According to r2SCAN+rVV10, CsW3Se9 in P1 has a magnetic moment of 0.00 Bohr magnetons per atom. According to hybrid DFT (HSE06), CdSb2O4 in C2/m, No. 12 has a theoretical lowest direct bandgap of 3.49 eV. At the hybrid DFT (HSE06) level, Sr2GeSe4 in Ama2, No. 40 shows a theoretical band gap of 2.70 eV. As measured, it has a band gap of 2.0 eV (optical). At the DFT (r2SCAN) level, NaSb3O4I2 in Amm2, No. 38 shows a ρ_calc of 5.84 g/cm³, an E_compound − E_competing phases of 52 meV/atom and an E_coh per atom of 3.49 eV per atom. According to DFT (r2SCAN), sodium hexafluorohafnate in P-3m1, No. 164 has a V/N of 14.3 Å³/atom. At the DFT (r2SCAN) level, TiCuSiAs in P4/nmm shows a ρ_calc of 6.11 g/cm³, an E_compound − E_competing phases of 47 meV/atom, an E_coh per atom of 4.54 eV per atom and a total DOS at the Fermi energy of 0.24 per eV per atom. At the DFT (r2SCAN) level, Th2PPo in R-3m, No. 166 shows an electrical resistivity due to phonon scattering at 300 K in the direction of highest conductivity, calculated with r²SCAN of 23.24 μΩ-cm, a ratio of the largest to the smallest principal resistivity calculated with r2SCAN of 14.17, a r2SCAN electron-phonon resistivity at 77 K in the Ziman approximation of 7.12 μΩ-cm, a r2SCAN phonon-limited TCR at 300 K of 0.35 % per K, an electron momentum relaxation time at 300 K (Drude model) of 11.1 fs and a plasma energy ħω_p (r2SCAN) of 3.63 eV. At the r2SCAN+rVV10 level, 2H-tungsten telluride shows a minimum optical phonon frequency at q = 0 of 22 cm^-1, a highest phonon frequency at Γ with the non-analytical term correction of 247 cm^-1 and a mean wavenumber of the polar vibrational modes of 202 cm^-1. At the DFT (r2SCAN) level, Cu4TiS4 in I-42m, No. 121 shows a formation energy per atom of -0.73 eV per atom. At the PBEsol with the coupling to phonons level, CaLa5Sn2 in I4/mmm shows a Sommerfeld constant γ of 34.82 mJ/(mol K²). At the DFT (r2SCAN) level, CsZn4GeAs2 in P4/mmm, No. 123 shows a maximum phonon frequency ω_max at the Gamma point (no NAC) of 221 cm^-1, a minimum optical vibrational frequency of 50 cm^-1 and a frequency ω for in-phase motion of cesium and its periodic copies of 52 cm^-1. According to DFT (r2SCAN), BaSb2O4 in C2/m, No. 12 has a ρ_calc of 4.88 g/cm³ and an E_coh per atom of 4.63 eV per atom. At the hybrid DFT (HSE06) level, calcium azide in Fddd, No. 70 shows a total (electronic + ionic) dielectric constant of 7.8. According to DFT (PBEsol), barium zinc tungstate in Fm-3m, No. 225 has a PBEsol temperature derivative of pressure at constant volume and 300 K of 4.88 MPa/K and a magnitude of the PBEsol mean coefficient of linear thermal expansion αL at 300 K of 11.7 10⁻⁶/K. According to r2SCAN, averaged at 300 K, cubic barium calcium tungstate has a ⟨mh*⟩ of 2.52 m₀. According to r2SCAN+rVV10, CsAsS2O8 in P1, No. 1 has a formation energy per atom of -1.54 eV per atom. According to DFT (r2SCAN), Li4ZnP2 in R-3m has a bulk modulus K of 53 GPa. According to r2SCAN+rVV10, alpha-PbF2 in Pnma has a ρ_calc of 8.72 g/cm³, an E_compound − E_competing phases of -187 meV/atom and an E_coh per atom of 4.22 eV per atom. Experimentally, it has a density of 8.37 g/cm³ (α, PbCl2 type, X-ray) and a cohesive energy of 244.2 kcal/mol (PbCl2 type). According to r2SCAN, intrinsic part, bands filled at 300 K, Au3PbSi in Amm2, No. 38 has an intrinsic spin Hall conductivity calculated with r²SCAN of 61 ħ/e S/cm and an unconventional spin Hall conductivity (r²SCAN, spin polarisation along the spin flow) of 182 ħ/e S/cm. According to r2SCAN, averaged at 300 K, ZnGa2O4 in I-42d has a ⟨mh*⟩ of 5.14 m₀. According to phonons at Γ and the response to a field (r2SCAN+rVV10), TlScSe2 in R-3m (temperature: 600, bands: hse06, carriers: electrons, doping: 19) has a DC dielectric constant specified in the AMSET settings of 25.7 and an effective polar optical phonon energy of 22 meV. According to DFT (r2SCAN), ordered K0.5Li0.5NO3 in P-4, No. 81 has a total (electronic + ionic) dielectric constant of 6.4. At the hybrid DFT (HSE06) level, BiI2Cl in C2/m shows a theoretical band gap of 2.52 eV. According to DFT (r2SCAN), Si2O(PO4)2 in I4/m has a formation energy per atom of -2.55 eV per atom.